{"formula": "ErSc", "sg": "P-6m2, #187", "xc": "GGA-PBEsol", "density [g/cc]": 6.684, "mean nearest-neighbour distance [Å]": 3.318, "cell length a [Å]": 3.364, "unit-cell edge length c [Å]": 5.381, "avg. NN distance at the Sc site (12 neighbors) [Å]": 3.341}
{"formula": "gamma-MgH2", "sg": "Pbcn", "case": "started as Pca21", "xc": "r²SCAN", "density [g/cc]": 1.474, "mean nearest-neighbour distance [Å]": 1.908, "cell length a [Å]": 4.476, "unit-cell parameter b [Å]": 5.403, "unit-cell edge length c [Å]": 4.904, "minimum distance from Mg to any other atom [Å]": 1.908, "lab value": "a = 4.521, b = 5.438, c = 4.934 Å (295 K, powder diffraction, on the paper's own axes); MgH2 (P42/mnm): density 1.45 g/cm³"}
{"formula": "Mo4FeNiB4", "sg": "C2/m, #12", "xc": "GGA-PBEsol", "density [g/cc]": 8.939, "mean nearest-neighbour distance [Å]": 2.077, "cell length a [Å]": 8.391, "unit-cell parameter b [Å]": 3.146, "unit-cell edge length c [Å]": 8.378, "angle between the a and c axes of the conventional cell [deg]": 114.5}
{"formula": "AlInN2", "sg": "P-6m2, #187", "xc": "PBE+D3(BJ)", "density [g/cc]": 4.054, "mean nearest-neighbour distance [Å]": 1.953, "cell length a [Å]": 3.382, "unit-cell edge length c [Å]": 7.020, "avg. NN distance at the In site (3 neighbors) [Å]": 1.953}
{"formula": "HfTaC2", "sg": "P4/mmm", "xc": "GGA-PBEsol", "density [g/cc]": 13.77, "mean nearest-neighbour distance [Å]": 2.254, "cell length a [Å]": 3.203, "unit-cell edge length c [Å]": 4.508, "avg. NN distance at the Hf site (6 neighbors) [Å]": 2.261, "lab value": "Ta0.5Hf0.5C (alloy, rock salt, Fm-3m): density 13.6 g/cm³ (X-ray diffraction)"}
{"formula": "Ni2Si (dinickel silicide)", "sg": "I4/mmm, #139", "xc": "GGA-PBEsol", "density [g/cc]": 6.660, "mean nearest-neighbour distance [Å]": 2.278, "cell length a [Å]": 3.623, "unit-cell edge length c [Å]": 5.526, "avg. NN distance at the Ni site (10 neighbors) [Å]": 2.489, "lab value": "Ni2Si (Pnma): density 7.2 g/cm³ (290 K)"}
{"formula": "SrCaRuTaO6", "sg": "F-43m", "xc": "GGA-PBEsol", "density [g/cc]": 6.840, "mean nearest-neighbour distance [Å]": 2.131, "cell length a [Å]": 7.890, "avg. NN distance at the Ru site (6 neighbors) [Å]": 1.980}
{"formula": "Co2GeWO7", "sg": "Cm, #8", "xc": "GGA-PBEsol", "density [g/cc]": 5.922, "mean nearest-neighbour distance [Å]": 1.830, "cell length a [Å]": 6.324, "unit-cell parameter b [Å]": 8.667, "unit-cell edge length c [Å]": 5.072, "angle between the a and c axes of the conventional cell [deg]": 101.2}
{"formula": "CoRhAl6", "sg": "P-6m2", "xc": "GGA-PBE", "density [g/cc]": 4.534, "mean nearest-neighbour distance [Å]": 2.474, "cell length a [Å]": 4.222, "unit-cell edge length c [Å]": 7.681, "avg. NN distance at the Rh site (11 neighbors) [Å]": 2.655}
{"formula": "Ge13Sn3", "sg": "Cm, #8", "xc": "GGA-PBE", "density [g/cc]": 5.156, "mean nearest-neighbour distance [Å]": 2.528, "cell length a [Å]": 27.53, "unit-cell parameter b [Å]": 4.200, "unit-cell edge length c [Å]": 7.272, "angle between the a and c axes of the conventional cell [deg]": 95.08}
{"formula": "CaF2-type nickel disilicide", "case": "+3% biaxial strain in the (001) plane", "xc": "GGA-PBE", "density [g/cc]": 4.645, "mean nearest-neighbour distance [Å]": 2.374, "shortest Si–neighbor distance in the first coordination shell [Å]": 2.374, "maximum first-shell Si–neighbour separation r_max [Å]": 2.374, "εzz (z normal to the (001) plane) [%]": -4.014, "lab value": "unstrained NiSi2 (cubic, Fm-3m): density 4.83 g/cm³ (298 K)"}
{"formula": "FeGe3SeSTe2", "sg": "Pm, #6", "xc": "GGA-PBE", "remark": "not the ground state", "density [g/cc]": 5.285, "mean nearest-neighbour distance [Å]": 2.615, "cell length a [Å]": 5.974, "unit-cell parameter b [Å]": 4.009, "unit-cell edge length c [Å]": 8.396, "angle between the a and c axes of the conventional cell [deg]": 90.24}
{"formula": "TiHfCN", "sg": "R3m, #160", "xc": "r²SCAN", "density [g/cc]": 9.562, "mean nearest-neighbour distance [Å]": 2.202, "cell length a [Å]": 3.145, "unit-cell edge length c [Å]": 15.35, "avg. NN distance at the Hf site (6 neighbors) [Å]": 2.249}
{"formula": "Ba3Cd3SiGe2", "sg": "R32, #155", "xc": "GGA-PBE", "density [g/cc]": 5.467, "mean nearest-neighbour distance [Å]": 2.996, "cell length a [Å]": 8.077, "unit-cell edge length c [Å]": 14.88, "avg. NN distance at the Cd site (3 neighbors) [Å]": 2.693}
{"formula": "Ga3Ge2", "sg": "P4/mbm, #127", "xc": "GGA-PBE", "density [g/cc]": 5.962, "mean nearest-neighbour distance [Å]": 2.823, "cell length a [Å]": 7.971, "unit-cell edge length c [Å]": 3.108, "Ga-site bond distance averaged over the first neighbor shell [Å]": 3.147}
{"formula": "MgGeZn2O4", "sg": "P-42m, #111", "xc": "GGA-PBE", "density [g/cc]": 4.566, "mean nearest-neighbour distance [Å]": 2.031, "cell length a [Å]": 4.754, "unit-cell edge length c [Å]": 4.694, "avg. NN distance at the Ge site (4 neighbors) [Å]": 2.144}
{"formula": "ZB indium arsenide", "case": "-1.6% biaxial strain in the (001) plane", "xc": "GGA-PBE", "density [g/cc]": 5.398, "mean nearest-neighbour distance [Å]": 2.667, "shortest As–neighbor distance in the first coordination shell [Å]": 2.667, "maximum first-shell As–neighbour separation r_max [Å]": 2.667, "εzz (z normal to the (001) plane) [%]": 1.677, "lab value": "unstrained InAs (F-43m): density 5.68 g/cm³ (300 K)"}
{"formula": "PbZrO3 (lead zirconate)", "sg": "Amm2, #38", "xc": "GGA-PBE", "density [g/cc]": 7.666, "mean nearest-neighbour distance [Å]": 2.113, "cell length a [Å]": 4.165, "unit-cell parameter b [Å]": 5.926, "unit-cell edge length c [Å]": 6.080, "minimum distance from Pb to any other atom [Å]": 2.381, "lab value": "a = 4.134, b = 5.89, c = 5.897 Å (diffraction, on the paper's own axes); PbZrO3 (Pbam): density 8.3 g/cm³"}
{"formula": "Ru3SiGe4", "sg": "P3m1", "xc": "r²SCAN", "density [g/cc]": 7.303, "mean nearest-neighbour distance [Å]": 2.427, "cell length a [Å]": 3.899, "unit-cell edge length c [Å]": 10.74, "avg. NN distance at the Ru site (4 neighbors) [Å]": 2.433}
{"formula": "LaTaCoAu", "sg": "Amm2, #38", "xc": "GGA-PBEsol", "density [g/cc]": 11.84, "cell length a [Å]": 3.551, "unit-cell parameter b [Å]": 3.298, "unit-cell edge length c [Å]": 13.79, "avg. NN distance at the Ta site (7 neighbors) [Å]": 2.691}
{"formula": "B2 AlRu", "sg": "Pm-3m", "xc": "GGA-PBEsol", "density [g/cc]": 8.069, "mean nearest-neighbour distance [Å]": 2.577, "cell length a [Å]": 2.976, "avg. NN distance at the Al site (8 neighbors) [Å]": 2.577, "lab value": "density 7.87 g/cm³ (CsCl type (B2), theoretical density), a = 2.992 Å (diffraction)"}
{"formula": "WMo3Se8", "sg": "Imm2, #44", "xc": "rev-vdW-DF2", "density [g/cc]": 7.439, "mean nearest-neighbour distance [Å]": 2.541, "cell length a [Å]": 3.303, "unit-cell parameter b [Å]": 26.07, "unit-cell edge length c [Å]": 5.721, "avg. NN distance at the Se site (3 neighbors) [Å]": 2.541}
{"formula": "Ga2Al3BN6", "sg": "P3m1, #156", "xc": "GGA-PBE", "density [g/cc]": 4.252, "mean nearest-neighbour distance [Å]": 1.829, "cell length a [Å]": 3.076, "unit-cell edge length c [Å]": 15.02, "avg. NN distance at the Ga site (4 neighbors) [Å]": 1.931}
{"formula": "AlB2-type niobium diboride", "xc": "GGA-PBE", "density [g/cc]": 6.856, "mean nearest-neighbour distance [Å]": 2.010, "cell length a [Å]": 3.105, "unit-cell edge length c [Å]": 3.322, "avg. NN distance at the Nb site (12 neighbors) [Å]": 2.444, "lab value": "density 6.97 g/cm³ (hexagonal), a = 3.09, c = 3.3 Å (hexagonal)"}
{"formula": "K4PtPdF12", "sg": "R-3m, #166", "xc": "GGA-PBE", "density [g/cc]": 3.733, "mean nearest-neighbour distance [Å]": 2.185, "cell length a [Å]": 5.996, "unit-cell edge length c [Å]": 29.39, "avg. NN distance at the K site (12 neighbors) [Å]": 3.003}
{"formula": "BAlAs2", "sg": "P3m1, #156", "xc": "GGA-PBEsol", "density [g/cc]": 4.300, "mean nearest-neighbour distance [Å]": 2.183, "cell length a [Å]": 3.660, "unit-cell edge length c [Å]": 6.245, "avg. NN distance at the B site (4 neighbors) [Å]": 2.180}
{"formula": "Y3CCl5", "sg": "P-62m, #189", "xc": "r²SCAN", "density [g/cc]": 3.574, "mean nearest-neighbour distance [Å]": 2.692, "cell length a [Å]": 7.795, "unit-cell edge length c [Å]": 4.027, "Cl-site bond distance averaged over the first neighbor shell [Å]": 2.888}
{"formula": "AlIn2GaO6", "sg": "R3, #146", "xc": "GGA-PBE", "density [g/cc]": 6.353, "mean nearest-neighbour distance [Å]": 1.976, "cell length a [Å]": 5.265, "unit-cell edge length c [Å]": 13.80, "avg. NN distance at the Al site (6 neighbors) [Å]": 1.964}
{"formula": "CaPbTi2S6", "sg": "P4/mmm, #123", "xc": "GGA-PBEsol", "density [g/cc]": 4.308, "mean nearest-neighbour distance [Å]": 2.535, "cell length a [Å]": 4.686, "unit-cell edge length c [Å]": 9.396, "avg. NN distance at the Ca site (12 neighbors) [Å]": 3.304}
{"formula": "Cu2ZnTiS4", "sg": "I-4, #82", "xc": "GGA-PBEsol", "density [g/cc]": 4.169, "mean nearest-neighbour distance [Å]": 2.275, "cell length a [Å]": 5.274, "unit-cell edge length c [Å]": 10.56, "minimum distance from Cu to any other atom [Å]": 2.265}
{"formula": "Ir2GeSi", "sg": "P21/m", "xc": "GGA-PBEsol", "density [g/cc]": 13.63, "mean nearest-neighbour distance [Å]": 2.432, "cell length a [Å]": 5.532, "unit-cell parameter b [Å]": 3.414, "unit-cell edge length c [Å]": 6.260, "angle between the a and c axes of the conventional cell [deg]": 90.09}
{"formula": "cubic perovskite BiAlO3", "case": "at 2.5 GPa", "xc": "GGA-PBE", "density [g/cc]": 8.751, "mean nearest-neighbour distance [Å]": 2.045, "minimum distance from Bi to any other atom [Å]": 2.671, "lab value": "BiAlO3 (perovskite, R3c) at ambient pressure: density 8.201 g/cm³ (from unit-cell volume)"}